compound & space group & system & theory & remark & result & experimental value \\
\hline
wurtzite CdS & P63mc & +2% biaxial strain in the (10-10) plane & vdW-DF-cx & - & mean atomic volume 25.7 Å3/atom & unstrained CdS (P63mc): volume = 25.12 Å³/atom (diffraction) \\
zinc-blende GaN & F-43m & - & PBE+D3 & - & longitudinal acoustic velocity (polycrystalline average) 7.263 km/s; S-wave velocity of the polycrystalline material 4.152 km/s; Θ$_D$ (elastic) 604.8 K & GaN (P63mc): transverse speed of sound = 4.444 km/s (single crystal, average of measured single-crystal elastic constants); GaN (wurtzite, P63mc): longitudinal speed of sound = 8 km/s, Debye temperature = 600 K \\
cubic TiSrO$_3$ & No. 221 & - & B3LYP & - & calculated minimum direct band gap 3.841 eV & smallest direct gap = 3.75 eV (cubic perovskite) \\
Ag$_2$YTm & No. 225 & - & GGA-PBE & - & net spin moment 0.33 μB/atom & - \\
Ba3ZrTi2O9 & P4/mmm & -1.2% biaxial strain in the (001) plane & GGA-PBEsol & - & E$_{strain}$ 4.712 meV per atom; direction-averaged in-plane stress σ$_{ip}$ (positive for tension) -4.568 GPa & - \\
Ge$_2$Si$_3$C$_5$ & No. 160 & - & PET-OMAD-S (machine-learned potential) & - & mean atomic volume 11.0 Å3/atom & - \\
Ni$_2$PtGeSi$_2$ & No. 25 & at a pressure of 4 GPa & GGA-PBEsol & - & DOS within ~0.4 eV of E$_F$ 0.262 states/eV per atom & - \\
α-cristobalite SiO2 & P41212 & - & LDA & - & harmonic mean of the directional hole effective masses 1.716 m0 & - \\
MnCrGa2 & Fm-3m & - & LDA & - & net spin moment 1.01 μB/atom & - \\
HfZrSn2Se8 & - & sheet, -1.5% biaxial strain in its plane & GGA-PBEsol & doubtful & DOS within ~0.2 eV of E$_F$ 0.188 states/eV per atom & - \\
W$_2$CoMnO$_8$ & No. 3 & -2.25% uniaxial deformation along [001], cell otherwise fixed & CHGNet 0.3.0 (machine-learned potential) & - & E$_{strain}$ 3.499 meV per atom; stress along the uniaxial loading direction (positive for tension) -4.256 GPa & - \\
zinc-blende CdTe & No. 216 & [111] axis strained uniaxially by +0.5% & GW (G₀W₀@PBE) & - & calculated band gap E$_g$ 1.44 eV & unstrained CdTe (sphalerite, F-43m): band gap = 1.5 eV (at Γ) \\